At the r²SCAN level, a two-dimensional crystal of ZnPbCl6 shows an EA of 6.19 eV.

At the GGA-PBE level, Fe2CoPtNi8 [Amm2] (under uniaxial strain of -3.6% in the [001] direction) shows a calculated band gap of 0.00 eV.

According to GGA-PBE, GaAlAs2 [Cc] has a calculated band gap of 0.95 eV.

According to MACE-MPA-0+D3(BJ) (machine-learned potential), GaAl2BN4 [Amm2] has a lowest zone-centre optic mode frequency (negative when imaginary) of -172.1 1/cm.

At the GGA-PBE level, CoAuIn4 [R-3m] (under biaxial strain of +1.2% in the (10-10) plane) shows a calculated band gap of 0.00 eV.

According to GGA-PBEsol, SrAl2ZrO6 [R32] has a formation energy per atom of -3.13 eV/atom.

According to GGA-PBEsol, LiCaPb2 [F-43m] has a density of states within about 0.2 eV of the Fermi energy of 0.439 states/eV per atom and a mean magnitude of the group velocity on the Fermi surface of 6.142 10⁵ m/s.

According to LDA, a two-dimensional crystal of InGa2Sb3Te9 (remark: doubtful) has an E_vac − EF of 5.17 eV.

At the GGA-PBE level, CuAu-I ordered InGaAs2 [P-4m2] shows a length of lattice vector a of 4.214 Å, a lattice parameter c of 5.996 Å, a density of 5.215 g/cm3, a mean nearest-neighbour distance of 2.554 Å, a shortest Ga–neighbor distance in the first coordination shell of 2.521 Å and a maximum distance from Ga to its first-shell neighbors of 2.521 Å.

When unstrained Ge (Fd-3m) is measured, the volume is 22.64 Å³/atom (298 K, diffraction). According to GFN1-xTB (tight binding), hexagonal-diamond germanium (under biaxial strain of +2.4% in the (0001) plane) has a volume of 25.2 A^3/atom.

At the PBE0@PBE level, Li2NbBiO6 [R3] (-3% biaxial strain in the (0001) plane) shows a calculated direct band gap of 3.753 eV.

At the r²SCAN level, Cu2AlGaO4 [Imm2] (under biaxial strain of +0.5% in the (001) plane) shows a maximum distance from Cu to its first-shell neighbors of 1.873 Å and an εzz (z normal to the (001) plane) of -0.325 %.

At the GGA-PBEsol level, CoNi2Cu [P4mm] (under biaxial strain of -3% in the (001) plane) shows a total magnetic moment per atom of 0.69 μ_B/atom.

According to PBE+D3(BJ), ZrTiI8 [C2] (under biaxial strain of -1.5% in the (100) plane) has a total energy per atom referenced to zero strain of 2.128 meV/atom and a mean in-plane normal stress in the tension-positive convention of -0.600 GPa.

According to rev-vdW-DF2, MoSeTe [P3m1] (under +3% shear between [11-20] and [0001]) has a calculated band gap of 0.15 eV.

According to GW (G₀W₀@PBE), RbLiS2 [P3m1] has a calculated direct band gap of 3.107 eV.

According to r2SCANh, AgCuCl2 [R3m] (6 GPa) has a calculated direct band gap of 1.637 eV.

At the optB86b-vdW level, niobium indium carbide MAX phase (under biaxial strain of +1.5% in the (11-20) plane) shows a density of states within about 0.2 eV of the Fermi energy of 0.476 states/eV per atom.

At the GGA-PBEsol level, In8SeS4Te3 [Cmm2] shows a formation energy per atom of -0.35 eV/atom.

At the GGA-PBE level, TiMnAl [Amm2] shows a length of lattice vector a of 8.124 Å, a b lattice parameter of 4.960 Å and a lattice parameter c of 8.486 Å.

According to PBE+D3(BJ), MoSTe [R3m] (under biaxial strain of -1.2% in the (0001) plane) has an εzz (z normal to the (0001) plane) of 0.774 %.

At the LDA level, Pd2AuBi [Fm-3m] shows a density of 14.84 g/cm3, a mean nearest-neighbour distance of 2.823 Å, a length of lattice vector a of 6.519 Å and an average Bi-site bond length (8 nearest neighbors) of 2.823 Å.

At the MACE-MPA-0 (machine-learned potential) level, NbGaP [P-62m] shows a formation energy per atom of -0.43 eV/atom.

At the GGA-PBEsol level, CuCrOS [Pm] shows a shortest S–neighbor distance in the first coordination shell of 2.275 Å and a maximum distance from S to its first-shell neighbors of 2.671 Å.